Simulation summary

## Ca3Hf3Al2C2 (calcium hafnium aluminum carbide) [P-4m2]
DFT-PBE results
cell length a: 4.657 Å
lattice constant c: 9.471 Å

## GaTe (gallium telluride) [R3m], 2D slab, 4 layers thick
PBE+D3(BJ) results
remark: doubtful
E_vac − E_CBM: 4.2 eV

## La4HfZr3O14 [R-3m]
DFT-PBEsol results
remark: doubtful
hole effective mass m_h* harmonically averaged over directions: 0.786 m₀

## InGa2Al3As2P4 [P1]
MACE-MPA-0+D3(BJ) (machine-learned potential) results
enthalpy of formation: -0.4 eV/atom

## hexagonal close-packed Cd, substitutional Ag dopant, 4.17% Ag doping, +2% biaxial strain in the (0001) plane
DFT-PBE results
cell length a: 3.096 Å
lattice constant c: 5.479 Å
⟨d_NN⟩ (dopant site, 12-fold coordination): 3.135 Å
relative change in volume per atom: -1.467 %

## C [R-3m], sheet, 1 layer
LAK results
remark: doubtful
E_vac − E_F: 4.2 eV
experimental value: C (graphene, P63/mmc): work function 4.6 eV (monolayer)

## Fe3Si (iron silicide) [Pm-3m], (111) surface plane, 8.3 Å thick film
DFT-PBE results
net magnetization: 1.7 μB per atom

## Ni3S2 [R32], (0001) surface, 9.3 Å film
DFT (r2SCAN) results
remark: doubtful: it includes the strain energy of another functional's geometry
surface energy: 1.4 J m⁻²

## L10 NiFe [P4/mmm], Cu replacing Ni, 25% Cu substitution
LAK results
average DOS within approximately ±0.4 eV of the Fermi level: 0.494 states/eV per atom
spin polarisation near the Fermi level: -51.39 %
total spin magnetic moment of the cell: 13.5 μB
largest local magnetic moment (spin contribution): 2.932 μB

## Ba2AgSb (barium silver antimonide) [Fm-3m]
DFT-PBE results
calculated lowest direct bandgap: 0.616 eV

## Ru-Rh compound RuRh [R-3m], (11-20) surface plane, 6.7 Å thick film
PW91 results
average DOS within approximately ±0.2 eV of the Fermi level: 1.508 states/eV per atom

## rock-salt TiN(001) surface, 10.5 Å thick film
DFT (r2SCAN) results
average DOS within approximately ±0.2 eV of the Fermi level: 0.404 states/eV per atom

## L12 Pt3Fe [Pm-3m], neutral Pt vacancy, periodic cell with 32 atoms
DFT-PBEsol results
average outward breathing displacement of the defect's nearest neighbours: -0.059 Å
max. displacement of host atoms: 0.070 Å

## InBPSb [P3m1]
WC results
calculated E_g: 0.2 eV

## Zn5S2Se2Te [Imm2]
DFT-PBEsol results
minimum optical phonon frequency ω_min at the Γ point (imaginary modes negative): 46.41 1/cm

## omega-phase Ti(11-20) surface, 6.8 Å thick film
PW91 results
E_vac − E_F: 3.7 eV
experimental value: Ti (P63/mmc): work function 4.3 eV (approximate value)